Calculated properties

Ca4IrO6 (space group R-3c) / DFT-r2SCAN / volume per atom: 12.7 Å3/atom; vs experiment: volume 12.59 Å³/atom (293 K, diffraction)
MgCd7Te8 (space group F-43m, No. 216) / HSE06 with spin–orbit coupling / Seebeck coefficient at zero doping and 900 K with 1/τ(E) ∝ DOS(E): -820 μV K⁻¹
Ba3Rh(CN)3 (space group P63/m, No. 176), holes / r2SCAN with spin–orbit coupling (remark: The undoped crystal's own electrons and holes change the coefficient by 10 μV/K or more up to 10¹⁹ per cm³ at 600 K and up to 10²⁰ at 900 K, and the second set's often at heavier doping and lower temperature too. Those values, of which some even have their sign reversed, hang on the gap, and on giving electrons and holes the same relaxation time. r2SCAN usually makes a gap too narrow. HSE06 gives these bands a gap of 0.97 eV) / thermopower S with 1e+18 carriers/cm³ at 900 K: -114 μV K⁻¹ / thermopower S with 1e+19 carriers/cm³ at 900 K: 79 μV K⁻¹ / thermopower S with 1e+20 carriers/cm³ at 900 K: 337 μV K⁻¹ / thermopower S with 1e+21 carriers/cm³ at 900 K: 151 μV K⁻¹
NaAuTe (space group P63/mmc), electrons / r2SCAN with spin–orbit coupling (remark: The undoped crystal's own electrons and holes change the coefficient by 10 μV/K or more up to 10¹⁹ per cm³ at 300 K, up to 10²⁰ at 600 K and up to 10²⁰ at 900 K, and the second set's often at heavier doping and lower temperature too. Those values hang on the overlap, and on giving electrons and holes the same relaxation time. r2SCAN can close a real gap) / thermopower S with 1e+18 carriers/cm³ at 900 K: -45 μV K⁻¹ / thermopower S with 1e+19 carriers/cm³ at 900 K: -49 μV K⁻¹ / thermopower S with 1e+20 carriers/cm³ at 900 K: -70 μV K⁻¹